## RbCuSb2Se4·H2O [Pnma, orthorhombic]
r²SCAN results
absolute value of eQV_zz/h at the copper nucleus: 13.1 MHz
highest zero-field quadrupole resonance frequency of the Cu nuclei: 6.67 MHz
principal component of the electric field gradient at the oxygen site: -15.5 ×10²¹ V/m²
ηQ(O): 0.72
absolute value of eQV_zz/h at the oxygen nucleus: 9.57 MHz
highest zero-field quadrupole resonance frequency of the O nuclei: 2.65 MHz

## Zn2Ag4Sr3 [C2/m, monoclinic]
r²SCAN results
real part of the dielectric function at 633 nm: -9.6
imaginary relative permittivity (2nk) at 633 nm: 10

## ZnMgSeS [R3m, rhombohedral]
r²SCAN results
me* in the ab plane: 0.17 m_0
electron effective mass me* along the c direction: 0.24 m_0

## Mo5Hg2O16 [P2/c, monoclinic]
r²SCAN results
distance between the nearest molybdenum and oxygen atoms: 1.69 Å
distance between the nearest mercury and oxygen atoms: 2.29 Å

## Ca3Br5Cl [Cmmm]
r2SCAN+rVV10 results
distance between the nearest calcium and chlorine atoms: 2.75 Å
distance between the nearest calcium and bromine atoms: 2.86 Å

## Al2PtLi [Fm-3m, cubic]
r²SCAN results
volume: 14 Å³ per atom
experiment: volume 13.44 Å³/atom (diffraction)

## Ag2Na2KBr5 [C2/m, monoclinic]
r2SCAN+rVV10 results
electron DOS effective mass: 0.31 m_0
electron effective density of states (Nc) at 300 K: 4.4e+18 cm⁻³
energy separation to the next conduction band: 1.81 eV
hole effective mass: 1.8 m_0
hole density-of-states effective mass: 5.5 m_0
effective valence band density of states (300 K): 3.2e+20 cm⁻³

## Rb2NaNi2F7 [I4/mmm]
r2SCAN+U shifted to the HSE06 gap results
refractive index n (λ → ∞): 1.49
high-frequency dielectric constant: 2.22
real part of the complex refractive index at 589 nm: 1.50
optical anisotropy Δn in the long-wavelength limit: 0.002
birefringence Δn at 589 nm: 0.003
Abbe's number: 72

## Ir2RhNpB2 [Cmmm, orthorhombic]
r²SCAN results
reflectance (λ = 450 nm): 49 %
reflectance (λ = 550 nm): 53 %
reflectance (λ = 633 nm): 55 %
reflectance (λ = 650 nm): 55 %

## Al9Co8Ti13 [R3m, rhombohedral]
r²SCAN results
net spin moment: 0.1 μ_B/atom

## Sc2PTe [P63/mmc]
r²SCAN results
wavelength of the dip in R(λ): 480 nm
reflectance R(λ_dip): 32 %

## SnRhNiTi [F-43m, cubic]
r²SCAN results
mean Bader charge on titanium atoms: 1.45 e
mean Bader charge on nickel atoms: -0.47 e
mean Bader charge on rhodium atoms: -1.21 e
mean Bader charge on tin atoms: 0.23 e

## Ta4Zr3 [I4/mmm, tetragonal]
r²SCAN results
average volume of zirconium atoms by Bader partitioning: 18.6 Å³
average volume of tantalum atoms by Bader partitioning: 21.4 Å³

## Co2Ca4BaN4 [P4/ncc, tetragonal]
r²SCAN results
bulk-to-shear modulus ratio: 2.02
P-wave velocity VP: 5.60 km s⁻¹
S-wave velocity VS: 3.06 km s⁻¹
Debye sound velocity vD: 3.41 km s⁻¹
Debye temperature: 381 K
minimum lattice thermal conductivity κ_min: 0.92 W m⁻¹ K⁻¹

## BiSn2As [R-3m, rhombohedral]
r2SCAN+rVV10 results
reflectance (λ = 450 nm): 85 %
reflectance (λ = 550 nm): 86 %
reflectance (λ = 633 nm): 85 %
reflectance (λ = 650 nm): 85 %

## Zr3Pd2PtGa3 [P-6]
r²SCAN results
enthalpy of formation: -0.9 eV/atom

## C2H3Cd2N3O5S [C2/c, monoclinic]
r2SCAN+rVV10 results
computed smallest direct gap: 4.34 eV

## InK2Cs3Cl6 [C2/m, monoclinic]
r2SCAN+rVV10 results
hull distance: 64 meV per atom
cohesion energy: 3.28 eV/atom
theoretical density: 3.12 g/cm3

## V2CuAgO6 [C2/c, monoclinic]
r²SCAN results
principal component of the electric field gradient at the silver site: -2.05 ×10²¹ V/m²
ηQ(Ag): 0.48
principal component of the electric field gradient at the copper site: -3.12 ×10²¹ V/m²
ηQ(Cu): 0.76
absolute value of eQV_zz/h at the copper nucleus: 16.6 MHz
highest zero-field quadrupole resonance frequency of the Cu nuclei: 9.07 MHz

## PdMo2Ta3 [P4/mmm, tetragonal]
r²SCAN results
Ta 5d contribution to N(EF) in states per eV per Ta atom: 0.73
Mo 4d contribution to N(EF) in states per eV per Mo atom: 0.51
Pd 4d contribution to N(EF) in states per eV per Pd atom: 0.38

## C26H34N4O10 [P-1, triclinic]
r2SCAN+rVV10 results
conduction-band effective mass at 4° from the c axis: 10 m_0
conduction-band effective mass 5° off the bc-plane normal: 16 m_0

## Ga2CoZr3Hf3 [P-62m, hexagonal]
r²SCAN results
net spin moment: 0.1 μ_B/atom

## NiMn3V4 [Pmmm, orthorhombic]
r²SCAN results
reflectance (λ = 450 nm): 50 %
reflectance (λ = 550 nm): 49 %
reflectance (λ = 633 nm): 51 %
reflectance (λ = 650 nm): 52 %

## barium selenite [P21/c, monoclinic]
r²SCAN results
energy separation between the two highest valence bands: 0.00 eV

## cobaltic sulfate [R-3c, rhombohedral]
r2SCAN+U results
bandgap pressure coefficient αP: 54.7 meV/GPa
computed dE_g/d ln V: -2.82 eV
computed derivative of the smallest direct gap with respect to ln V: -2.72 eV
logarithmic volume derivative of the magnetic moment: -0.03
inverse volume compressibility: 51.6 GPa

## HfUAcO6 [P-31c, trigonal]
r2SCAN+U results
computed smallest direct gap: 2.58 eV
computed Eg (with SOC): 2.34 eV

## potassium nonachlorodimolybdate(III) [P63/m, hexagonal]
r2SCAN+U+rVV10 shifted to the HSE06 gap results
threshold energy for direct absorption of 1 per micrometer: 3.89 eV
computed blueshift of the absorption onset from the bandgap: 0.29 eV
threshold energy for direct absorption of 10 per micrometer: 4.31 eV
absorption coefficient at 589 nm from direct transitions: 0.00 per μm
ideal solar cell efficiency for a 0.5 μm thick absorber with direct absorption only: 0.2 %

## BiI2Cl [C2/m, monoclinic]
r2SCAN shifted to the HSE06 gap+SOC results
refractive index at 589 nm at 43° to the c axis: 2.75
n (E ∥ b, λ = 589 nm): 2.83
n(589 nm) at 24° from the a axis: 3.54

## LaSc5In3 [P-62m]
r²SCAN results
maximum integrated spin magnetization within an atomic sphere: 0.30 Bohr magnetons

## Ni6Y12Ca [Im-3, cubic]
r²SCAN results
Ca 3d contribution to N(EF) in states per eV per Ca atom: 0.29
Y 4d contribution to N(EF) in states per eV per Y atom: 1.03
Ni 3d contribution to N(EF) in states per eV per Ni atom: 0.34

## Sn2GaRh5 [Pbam, orthorhombic]
r²SCAN results
reflectance (λ = 450 nm): 53 %
reflectance (λ = 550 nm): 60 %
reflectance (λ = 633 nm): 62 %
reflectance (λ = 650 nm): 63 %

## CdCaCs2P2 [P-4m2, tetragonal]
r2SCAN+rVV10 shifted to the HSE06 gap results
n(E ⊥ c) at 589 nm: 3.04
refractive index nc at 589 nm: 2.96